DFT results

Calculations on tetragonal PtRuW2 (P4/mmm) with SOGGA yield a volume of 14.6 Å³/atom.

Calculations on orthorhombic Ga2InAgLa (Imm2) with MS0 yield a volume of 21.9 Å³/atom.

With DD-PBE0, we obtain for monoclinic In2Sc2YN5 (Cm) (biaxial ε∥ = +3%, (001) plane) a computed smallest direct gap of 2.120 eV.

With PET-OMat-S (machine-learned potential), we obtain for orthorhombic Bi4YLa3 (Cmmm) ([100]–[001] shear strain: +6.75%) (remark: without LO-TO splitting) a highest zone-center phonon frequency of 152 cm-1.

Calculations on orthorhombic AgGe2SiP4 (Fmm2) with SevenNet-0 (machine-learned potential) (remark: doubtful: it relaxed to a cell whose proportions differ from the given one's by over 8%) yield a lowest optical phonon at the zone centre (negative if imaginary) of 46.12 cm⁻¹.

With r2SCAN, we obtain for tetragonal cadmium cyanamide (CdCN2) (I-4m2) (remark: without LO-TO splitting) a highest zone-center phonon frequency of 2076 cm-1.

As measured, unstrained Li2O (Fm-3m) has a band gap of 8.0 eV (single crystal). Calculations on Li2O (Fm-3m) (+3% uniaxial strain along [001]) with HSE06 yield a computed band gap of 6.54 eV.

Calculations on monoclinic Ag6AsPS8 (Pm) (-2.4% uniaxial strain parallel to [100]) with r2SCAN yield a lowest optical phonon at the zone centre (negative if imaginary) of 24.79 cm⁻¹.

With GFN1-xTB (tight binding), we obtain for hexagonal germanium carbide (GeC) (P-6m2) (biaxial ε∥ = -3%, (0001) plane) a lowest optical phonon at the zone centre (negative if imaginary) of 93.05 cm⁻¹.

With rVV10, we obtain for trigonal ZrMo2S3Te3 (P3m1) (keeping the Hf2ZrS3Te3 lattice) a net magnetic moment of 0.24 μB/atom.

With PET-OMAD-S (machine-learned potential), we obtain for trigonal V2Ti4CN5 (P3m1) a shear modulus (Hill average) of 149.9 GPa, a Young's modulus (Hill average) of 379.5 GPa, an elastic constant C11 of 518.6 GPa, an elastic constant C12 of 166.4 GPa, an elastic constant C13 of 124.2 GPa and an elastic constant C33 of 565.4 GPa.

As measured, ZrZn2 (Fd-3m) has a volume of 16.86 Å³/atom (diffraction). Calculations on ZrZn2 (P-62m) with SCAN+rVV10 yield a volume of 16.5 Å³/atom.

With PET-MAD-S 1.6 (machine-learned potential), we obtain for Au2HgSnTe4 (I-42m) (remark: without LO-TO splitting) a highest zone-center phonon frequency of 169 cm-1.

With HSE03, we obtain for orthorhombic RbK3Cl4F4 (Amm2) a volume of 23.6 Å³/atom.

Calculations on triclinic CdCu2GeSeS3 (P1) with PBEsol yield a computed band gap of 0.23 eV.

With HSE06, we obtain for Zr4AlAsN2 (P-6m2) (on the lattice of Ti4AlAsN2) a density of states within about 0.2 eV of the Fermi level of 0.248 states/eV per atom.